DFT results

TaZrCN in P3m1, trigonal, +1.2% axial strain in the [1$\bar{1}$00] direction
functional: PBEsol
calculated VBM–CBM gap: 0.0 eV

HfPtSi in Pnma, +1.5% biaxial strain in the (001) plane, other dimensions held
functional: PBEsol
calculated VBM–CBM gap: 0.0 eV

RhPtAl$_2$ in P4/mmm, tetragonal, biaxial ε$_∥$ = -1.5%, (001) plane
functional: PW91
calculated VBM–CBM gap: 0.0 eV

Ta$_4$TiNbC$_2$N$_4$ in P3m1, trigonal
functional: PBE
calculated VBM–CBM gap: 0.0 eV

Si$_2$CN$_4$ in Aea2, orthorhombic, biaxial ε$_∥$ = +1.2%, (001) plane
functional: PBE0@PBE
calculated VBM–CBM gap: 6.5 eV

CoPt$_3$Cu$_3$ in Imm2, orthorhombic, +2.25% biaxial (001) strain at constant perpendicular cell length
functional: PBEsol
calculated VBM–CBM gap: 0.0 eV

CrAsO$_4$ in I$\bar{4}$, tetragonal
functional: HSE03
calculated VBM–CBM gap: 0.0 eV

rock-salt InN in Fm-3m
functional: vdW-DF-C09
calculated VBM–CBM gap: 0.0 eV
experiment: InN (wurtzite, P63mc): band gap = 0.69 eV (298 K)

β-SnTe, +2% biaxial (110) strain at constant perpendicular cell length
functional: revPBE
calculated VBM–CBM gap: 0.1 eV
experiment: unstrained SnTe (rock salt, Fm-3m): band gap = 0.18 eV

AlN in P6$_3$/mmc, hexagonal
functional: rVV10
calculated VBM–CBM gap: 1.7 eV
experiment: AlN (2H, P63mc): band gap = 6.2 eV (direct)

ZrTiSn$_2$S$_8$, free-standing 2D crystal, biaxial in-plane strain ε = +1.5%
functional: r2SCAN
calculated VBM–CBM gap: 1.2 eV

ZrSi$_3$Ge$_4$ in P3m1, trigonal
functional: PBE
remark: doubtful: so small a gap may close between the k-points
calculated VBM–CBM gap: 0.0 eV

1T-SnSe$_2$
functional: HSE06
calculated VBM–CBM gap: 1.0 eV
experiment: band gap = 1.0 eV (n-type)

HfTiO$_4$ in P2$_1$/c, monoclinic, -1% axial strain in the [100] direction
functional: r²SCANh
calculated VBM–CBM gap: 3.5 eV
experiment: HfTiO4 (orthorhombic, Pbcn): optical gap = 3.42 eV (film, annealed, indirect allowed transition, XPS Hf:Ti 0.38:0.62, optical absorption)

WSSe in R3m
functional: GW (G0W0@PBE)
calculated VBM–CBM gap: 1.2 eV
experiment: WSSe (R3m): optical gap = 1.77 eV (film, 1 layer, 295 K, micro-photoluminescence peak)

MgVAsO$_6$ in Cm, monoclinic, under 4.5 GPa
functional: HSE06
calculated VBM–CBM gap: 3.6 eV